Computed values

In experiments on HfN (Fm-3m), the resistivity is 33 μΩ cm (cubic, 298 K). Within DFT (r2SCAN), rocksalt hafnium nitride (Fm-3m) is found to have a ρ(300 K) of 15.9 μΩ·cm. Measurements on unstrained Cu (fcc, Fm-3m) find a resistivity of 1.72 μΩ cm (293 K). Cu (copper) (uniaxially strained by +2% along [111]) was studied in DFT (r2SCAN), where its ρ(300 K) equals 1.8 μΩ·cm. cubic NbMo (Pm-3m) was studied in DFT (r2SCAN), where its ρ(300 K) equals 4.5 μΩ·cm. As measured, unstrained LiAl (Fd-3m) has a resistivity of 21 μΩ cm (295 K). Within DFT-PBEsol, beta-lithium aluminide ((001) biaxial strain, ε = +1%) (remark: doubtful) is found to have a ρ(300 K) of 32.7 μΩ·cm. As measured, unstrained ScAs (Fm-3m) has a resistivity of 219 μΩ cm (powder, 300 K, four-lead). Within DFT (r2SCAN), NaCl-type scandium arsenide ((001) in-plane biaxial strain of +2%, no out-of-plane cell relaxation) is found to have a ρ(300 K) of 22.0 μΩ·cm. Experiment gives ScSi (Cmcm) a resistivity of 30 μΩ cm (293 K). Within DFT-PBEsol, CrB-type scandium monosilicide is found to have a ρ(300 K) of 17.4 μΩ·cm. Experiment gives Ag (Fm-3m) a resistivity of 1.59 μΩ cm (bulk). Ag (silver) was studied in DFT (r2SCAN), where its ρ(300 K) equals 1.8 μΩ·cm. tetragonal HfZrCN (P4/mmm) was studied in DFT-PBEsol, where its ρ(300 K) equals 12.5 μΩ·cm. Measurements on Na (bcc, Im-3m) at ambient pressure find a resistivity of 4.6 μΩ cm (293 K). Within DFT-PBEsol, bcc sodium (at 8 GPa) is found to have a ρ(300 K) of 1.3 μΩ·cm. In experiments on ZrC (Fm-3m), the resistivity is 70 μΩ cm (cubic). Within DFT-PBEsol, cubic zirconium carbide is found to have a ρ(300 K) of 16.1 μΩ·cm. As measured, Mg (hcp, P63/mmc) at ambient pressure has a resistivity of 4.5 μΩ cm (293 K). hcp magnesium (at 6 GPa) was studied in DFT-PBEsol, where its ρ(300 K) equals 3.0 μΩ·cm. Measurements on unstrained CoSi2 (fluorite, Fm-3m) find a resistivity of 15 μΩ cm (298 K, approximate). fluorite-type cobalt disilicide (uniaxially strained by +2% along [110]) was studied in DFT-PBEsol, where its ρ(300 K) equals 9.5 μΩ·cm. Within DFT (r2SCAN), hexagonal Au2InSn (P-6m2) is found to have a ρ(300 K) of 12.2 μΩ·cm.